Simulation summary

compound & space group & system & functional & remark & result & experiment \\
\hline
monoclinic Ga2Al2SnO8 & C2/m, No. 12 & +2% strain applied along the [001] axis & revPBE & - & average volume per atom 11.7 Å³/atom & - \\
Co & Fm-3m & - & r²SCAN & - & average volume per atom 10.8 Å³/atom & volume 11.17 Å³/atom (diffraction) \\
demicheleite-(Cl) (BiSCl) & Pnma, No. 62 & -4.5% strain applied along the [010] axis & PBE+D3(BJ) & - & hole effective mass mh* harmonically averaged over directions 0.719 m_e; E(ε) − E(0) 9.667 meV atom⁻¹; axial stress under uniaxial loading (tensile positive) -2.689 GPa & - \\
cubic HfNiSi & F-43m, No. 216 & - & r²SCAN & - & bulk modulus K 168 GPa & - \\
GeSi4C5 & R3m & - & SevenNet-0 (machine-learned potential) & without LO-TO splitting & highest phonon wavenumber at q = 0 (without LO–TO splitting) 840 cm-1 & - \\
cubic ScTaFe2 & Fm-3m, No. 225 & - & r²SCAN & doubtful & near-Fermi-level density of states (DOS, window half-width ≈ 0.2 eV) 0.173 states/eV per atom; average Fermi velocity 3.222 10⁵ m/s & - \\
orthorhombic LiZnF3 & Pnma, No. 62 & - & SevenNet-0 (machine-learned potential) & - & average volume per atom 10.8 Å³/atom & - \\
monoclinic NaFeO2 & C2/m, No. 12 & -1.5% isotropic strain within the (001) plane & GGA-PBE & - & maximum local spin moment 3.764 μ_B; E(ε) − E(0) 4.537 meV atom⁻¹; mean in-plane stress σ∥ (positive = tensile) -4.320 GPa & unstrained NaFeO2 (β, Pna21): ordered moment 4.2 μB (for Fe, 290 K) \\